At the HSE06 level, hexagonal Ti₂SnN in P6₃/mmc, hexagonal shows a calculated energy band gap of 0.00 eV.
According to r²SCAN, orthorhombic ZrNbSb in Pnma, orthorhombic has a calculated energy band gap of 0.00 eV.
According to GW (G₀W₀@r²SCAN), triclinic AuSeO₃ in P-1, triclinic (start: r²SCAN) has a calculated energy band gap of 3.12 eV.
Measurements on InSb (zincblende, F-43m) find a band gap of 0.17 eV (300 K). According to HSE06 with spin-orbit coupling, wurtzite indium antimonide has a calculated energy band gap of 0.10 eV.
In the lab, As2Se3 (amorphous) shows an optical gap of 1.76 eV (Tauc plot). According to r²SCAN+rVV10, As2Se3 in R-3m (no spin) has a calculated energy band gap of 0.56 eV.
According to HSE06, triclinic AgCu₃In₄Te₈ in P1, triclinic has a calculated energy band gap of 1.00 eV.
According to G0W0 with spin-orbit coupling, HgP in R-3m has a calculated energy band gap of 0.74 eV.
According to HSE06, beta-sodium aluminate has a calculated energy band gap of 5.68 eV.
At the HSE06 level, tetragonal Ag₃CuGa₂₀S₃₂ in I-42m, tetragonal shows a calculated energy band gap of 2.26 eV.
According to HSE06, RbCuO2 in Cmcm has a calculated energy band gap of 3.02 eV.
According to r²SCAN+U, beta-nickel pyroarsenate has a calculated energy band gap of 3.52 eV.
At the HSE06 level, orthorhombic NbSeOF₇ in Pnma, orthorhombic shows a calculated energy band gap of 6.36 eV.
Measurements on GeO2 (rutile, P42/mnm) find a band gap of 4.68 eV (10 K, optical absorption). At the r²SCAN+U level, monoclinic germanium dioxide in C2/m, monoclinic shows a calculated energy band gap of 3.09 eV.
In the lab, Ba2LaBiO6 (C2/m) shows a band gap of 1.6 eV (optical absorption). At the HSE06 level, monoclinic Ba₂LaBiO₆ in P2₁/c, monoclinic shows a calculated energy band gap of 3.70 eV.
At the an optimally tuned hybrid level, orthorhombic KNd₂AgS₄ in Cmcm, orthorhombic (remark: 4f levels left out) shows a calculated energy band gap of 2.65 eV.
At the r²SCAN+rVV10 level, Mg5Rh6Sb in Immm shows a calculated energy band gap of 0.00 eV.
In experiments on CuInSnS4 (alloy, Fd-3m), the band gap is 1.58 eV (80 K, photoluminescence). At the HSE06 level, tetragonal CuInSnS₄ in P4₁22, tetragonal shows a calculated energy band gap of 1.74 eV.
According to an optimally tuned hybrid with spin-orbit coupling, monoclinic Zn₃SeS₂ in Cc, monoclinic has a calculated energy band gap of 3.52 eV.
According to HSE06, Gd(OH)S in Pnma has a calculated energy band gap of 3.40 eV.
According to r²SCAN+rVV10, Cu2GaTe3 in Cc has a calculated energy band gap of 0.00 eV.
At the r²SCAN level, rhombohedral TaNb₆In in R-3m, rhombohedral shows a calculated energy band gap of 0.00 eV.
According to HSE06, monoclinic Ge₂Nb₂O₇ in P2₁, monoclinic has a calculated energy band gap of 2.70 eV.
According to r²SCAN, triclinic CuGa₈(BF₄)₇F₄ in P1, triclinic has a calculated energy band gap of 1.28 eV.
According to r²SCAN, Ba2As in I4/mmm has a calculated energy band gap of 0.00 eV.